GFN1-xTB (tight binding) run on trigonal Ga₂PAs (P3m1), in the In₂PAs lattice finished: Hill shear modulus = 25.85 GPa, polycrystalline Young's modulus (Hill) = 59.19 GPa, single-crystal elastic constant C11 = 65.31 GPa, single-crystal elastic constant C12 = 13.03 GPa, single-crystal elastic constant C13 = 6.75 GPa, single-crystal elastic constant C33 = 66.55 GPa
DFT (PBE) run on alpha-elemental chromium (remark: doubtful) finished: volume per atom = 11.6 Å³ per atom; vs experiment: volume 11.99 Å³/atom (diffraction)
DFT (LDA) run on tetragonal Y₂InN₃ (I4/mmm) (remark: doubtful) finished: electron band mass = 0.23 m₀
DFT (PBEsol) run on HfZrTi2O8 (Pm), +2% uniaxial strain along [001], other dimensions held finished: strain energy = 2.838 meV atom⁻¹, uniaxial stress σ (positive in tension) = 2.730 GPa
hybrid DFT (HSE06) run on cubic perovskite BaVO₃ finished: magnetization M = 0.20 μB per atom
DFT (PBE) run on rhombohedral Li₂Ag₄ZnPb (R3̄m), ε_biax = -3.6% in the (0001) plane finished: strain perpendicular to the (0001) plane = 4.452 %
DFT (r2SCAN) run on W2GeSi3 (I41md), +2% uniaxial strain along [001] finished: density of states within about 0.4 eV of the Fermi energy = 0.142 states/eV per atom, strain energy = 7.996 meV atom⁻¹, uniaxial stress σ (positive in tension) = 9.022 GPa
optB88-vdW run on Cu2MnSn (Cmcm), -2.25% biaxial strain in the (100) plane, other dimensions held finished: magnetization M = 0.83 μB per atom; vs experiment: unstrained Cu2MnSn (Fm-3m): saturation moment per atom 1.02 μB (printed as average moment per Mn atom)